Calculated properties

When magnesium boronitride [#194] (ε_biax = +1.5% in the (0001) plane) is calculated with MS1, the cell volume per atom is 13 Å³/atom. Experiment gives unstrained Mg3BN3 (P63/mmc) a volume of 12.46 Å³/atom (diffraction).
We ran DFT (PBEsol) on KLiHgF6 [#149] and found that its cell volume per atom is 16 Å³/atom.